DFT results

When SnS doped to 10^18.5 cm⁻³ with thallium and grown at 300 °C with the anion chemical potential a fraction 1 of the way from the anion-poor to the anion-rich limit is calculated with HSE (33% exact exchange) defect energies in mass action (remark: in holes, at the solubility limit), the log₁₀ of the upper limit on doping in cm⁻³ is 18.93.
When Ga<sub>24</sub>Rh<sub>11</sub>Li<sub>9</sub> (C2/m) is calculated with r2SCAN meta-GGA, the atomic volume is 13.7 A^3/atom.
We ran our DFT code (PBEsol) on Cu: the Cu(100) surface with 1 O and 1 H added, structure 3a71d4 and found that its energy relative to the starting structure is -0.08 eV.
When Rb<sub>2</sub>Si<sub>3</sub>B<sub>2</sub>O<sub>10</sub> (Cc) is calculated with r2SCAN meta-GGA, the atomic volume is 13.1 A^3/atom.
We ran VASP (PBEsol, Makov-Payne) on three-coordinated vacancy adjacent to two Sn dopants in the polar phase of HfO<sub>2</sub> (Δμ(O) = −4.5 eV) and found that its thermal trap depth (1st electron) is 2.64 eV, its optical trap depth of the first electron is 3.83 eV and its E<sub>b</sub> is 0.423 eV.
When the singly negative NV centre with tin on three back sites in zinc-blende SiC subjected to a lattice strain of (+2, +2, −2) percent is calculated with our DFT code (PBE, 216 sites), the longitudinal zero-field splitting is 807.5 MHz, the isotropic ¹³C hyperfine coupling constant A<sub>iso</sub> at C1 is 62.5 MHz and the carbon-13 dipolar hyperfine constant b at the C1 site is 20.7 MHz.
We ran golden-rule ionisation rates on PBE orbitals with energies matched to HSE06 on a 0.5-µm-thick AlIn<sub>3</sub>As<sub>3</sub>P layer doped at 1 × 10¹⁵ cm⁻³ and found that its electron ionisation threshold energy is 3.35 eV.
When LAU-type AlPO4 at 270 K and 1 bar (Kr alone) is calculated with our DFT code (rVV10), the diffusion barrier height is 4.16 RT and the base-10 logarithm of the Henry's law coefficient in mmol/g/bar is 1.78.
When Rh deposited on Rh(100) at 670 K at a rate of 1.2 ML/s is calculated with PBE hop and exchange barriers with kinetic Monte Carlo, the atoms incorporated in the seed via site exchange is 0.0 %.
When LaCO (C2/m) is calculated with r2SCAN+rVV10, the total magnetic moment per atom is 0.00 μ_B/atom.
When CrCa<sub>3</sub>N<sub>3</sub>H (P6<sub>3</sub>/m) is calculated with r2SCAN+rVV10, the ΔH<sub>f</sub> is -1.11 eV atom⁻¹.
We ran our DFT code (LDA, rigid bands) on Br|Si3|H with 25×10¹² holes per cm² and found that its bandgap Stark shift is 33 meV and its capacitance-equivalent oxide thickness is 1.45 nm.
When GaSb doped to 10^18.16 cm⁻³ with zinc and grown at 400 °C with the anion chemical potential a fraction 0.62 of the way from the anion-poor to the anion-rich limit is calculated with HSE (33% exact exchange) defect energies in mass action, the log₁₀ of the hole density in cm⁻³ is 18.16, the common logarithm of the solubility per cubic centimeter is 20.28 and the chemical-potential supersaturation is -0.705 eV.
We ran our DFT code (PBEsol) on Si: the Si(001) surface with 1 C, 2 Ge and 1 H added, structure 4e5bd5 and found that its energy relative to the starting structure is -0.29 eV.
When the (010) surface of CsBa4Au5 (Cmcm) is calculated with GGA-PBE, the surface energy σ is 0.24 J m-2.
When a (210) slab of SrSi2-type BaSi<sub>2</sub> is calculated with GGA-PBE, the E<sub>vac</sub> − E<sub>F</sub> is 3.23 eV.
When a (010) slab of AlAcN<sub>2</sub> (Cmce) is calculated with r2SCAN+rVV10, the ionization energy is 1.74 eV.
We ran r2SCAN+rVV10 on InCl (Fm-3m) and found that its ΔH<sub>f</sub> is -0.91 eV atom⁻¹. Experimentally, InCl (P213) has a formation enthalpy of -186 kJ/mol, or -0.964 eV/atom (298 K).
We ran r2SCAN meta-GGA on Pu<sub>3</sub>Ni<sub>2</sub>B<sub>2</sub>N<sub>3</sub> (I4/mmm) and found that its atomic volume is 12.4 A^3/atom.
When IrCa<sub>2</sub>H<sub>5</sub> (I4mm) is calculated with r2SCAN meta-GGA, the total magnetic moment per atom is 0.00 μ_B/atom.
When LiAsF<sub>6</sub> (R-3) is calculated with r2SCAN+rVV10, the atomic volume is 11.0 A^3/atom.
We ran HSE06 hybrid DFT on ThNI (R-3m) and found that its calculated direct gap E<sub>g</sub>^dir is 2.88 eV.
When a (001) slab of AlOCl (Pmmn) is calculated with r2SCAN+rVV10, the semilocal ionisation potential IP = E<sub>vac</sub> − E<sub>V</sub> is 8.20 eV and the depth of the conduction band minimum below the vacuum level in semilocal DFT is 1.39 eV.
We ran r2SCAN+rVV10 on double perovskite WMgCa<sub>2</sub>O<sub>6</sub> and found that its calculated direct gap E<sub>g</sub>^dir is 3.91 eV.
When SrHBr (P4/nmm) is calculated with r2SCAN meta-GGA, the atomic volume is 21.8 A^3/atom. Experiment gives it a volume of 21.99 Å³/atom (diffraction).
When Ru: the Ru(0001) surface with 1 F and 2 Ru added, structure b8114a is calculated with our DFT code (PBEsol), the energy relative to the starting structure is -0.15 eV.
We ran r2SCAN meta-GGA on Ni<sub>2</sub>LaBaN<sub>2</sub> (Pmn2<sub>1</sub>) and found that its crystallographic density D<sub>x</sub> is 6.42 g/cm³, its decomposition energy (negative if stable) is 33 meV atom⁻¹, its E<sub>coh</sub> per atom is 4.90 eV atom⁻¹ and its Fermi-level density of states is 0.35 per eV per atom.
We ran r2SCAN meta-GGA on an interstitial H atom in praseodymium rhodium germanide PrRh₃Ge₇ (R-3c) (remark: 4f moments left out) and found that its E<sub>b</sub> of one added H atom is -0.92 eV, its relaxation volume Ω<sub>rel</sub> of an interstitial hydrogen atom is 5.8 Å3 and its net spin moment change of the simulation cell after inserting one hydrogen atom is 0.00 Bohr magnetons.
When the hydrogen interstitial in Cu<sub>11</sub>Sb<sub>3</sub> (Amm2) is calculated with r2SCAN meta-GGA, the E<sub>b</sub> of one added H atom is -0.35 eV, the relaxation volume Ω<sub>rel</sub> of an interstitial hydrogen atom is 4.6 Å3 and the net spin moment change of the simulation cell after inserting one hydrogen atom is 0.00 Bohr magnetons.
When the (101) surface of Ta5Si2Sb (I4/mcm) is calculated with r2SCAN+rVV10, the surface energy σ is 2.57 J m-2.
When ZnHf (Pm-3m) is calculated with r2SCAN meta-GGA, the total magnetic moment per atom is 0.00 μ_B/atom.
We ran r2SCAN+rVV10 on TbNa<sub>3</sub>ICl<sub>5</sub> (P3c1) and found that its crystallographic density D<sub>x</sub> is 3.28 g/cm³ and its decomposition energy (negative if stable) is 41 meV atom⁻¹.